Computed values

At the PET-OMAD-S (machine-learned potential) level, zinc-blende boron phosphide (external pressure of 5 GPa) (remark: without LO-TO splitting) shows a maximum zone-center phonon frequency (no LO-TO splitting) of 817 cm^-1. When BP (zinc blende, F-43m) at ambient pressure is measured, the highest zone-centre phonon is 794 cm⁻¹ (300 K, Raman scattering). At the PBEsol level, wurtzite ZnTe (P63mc) (at 4.5 GPa) (remark: without LO-TO splitting) shows a maximum zone-center phonon frequency (no LO-TO splitting) of 206 cm^-1. Measurements on ZnTe (zinc blende, F-43m) at ambient pressure find a highest zone-centre phonon of 177 cm⁻¹ (single crystal, 300 K, off-resonance Raman). According to PBE, tetragonal intermetallic IrCu (P4/mmm, tetragonal) (remark: without LO-TO splitting) has a maximum zone-center phonon frequency (no LO-TO splitting) of 238 cm^-1. According to PBEsol, Hf2TaC2N (P3m1) (remark: without LO-TO splitting) has a maximum zone-center phonon frequency (no LO-TO splitting) of 635 cm^-1. At the PBEsol level, trigonal TaTi₂C₂N (P-3m1, trigonal) (remark: without LO-TO splitting) shows a maximum zone-center phonon frequency (no LO-TO splitting) of 671 cm^-1. At the PBEsol level, cubic boron arsenide (biaxial ε∥ = -1.5%, (001) plane) (remark: without LO-TO splitting) shows a maximum zone-center phonon frequency (no LO-TO splitting) of 710 cm^-1. As measured, unstrained BAs (zinc blende, F-43m) has a highest zone-centre phonon of 698 cm⁻¹ (single crystal, 294 K, Raman spectroscopy). At the PET-OMAD-S (machine-learned potential) level, Heusler LiNi₂Sn (remark: without LO-TO splitting) shows a maximum zone-center phonon frequency (no LO-TO splitting) of 412 cm^-1. According to PW91, tetragonal yttrium gallium nitride (YGaN₂) (P-4m2, tetragonal) (remark: without LO-TO splitting) has a maximum zone-center phonon frequency (no LO-TO splitting) of 578 cm^-1. According to PBEsol, layered lithium cobalt oxide (biaxial ε∥ = -2%, (10-10) plane) (remark: without LO-TO splitting) has a maximum zone-center phonon frequency (no LO-TO splitting) of 602 cm^-1. In experiments on unstrained LiCoO2 (rhombohedral layered, R-3m), the highest zone-centre phonon is 595 cm⁻¹ (Raman spectroscopy). According to PBEsol, tetragonal lead zinc selenide (PbZnSe₂) (P-4m2, tetragonal) (remark: without LO-TO splitting) has a maximum zone-center phonon frequency (no LO-TO splitting) of 180 cm^-1. At the PBEsol level, TaW3 (Pm-3m) (on the lattice of TaCo3) (remark: without LO-TO splitting) shows a maximum zone-center phonon frequency (no LO-TO splitting) of 348 cm^-1. According to PET-OMat-S (machine-learned potential), purple plague (AuAl₂) (under biaxial strain of +1.6% in the (110) plane, other dimensions fixed) (remark: without LO-TO splitting) has a maximum zone-center phonon frequency (no LO-TO splitting) of 222 cm^-1.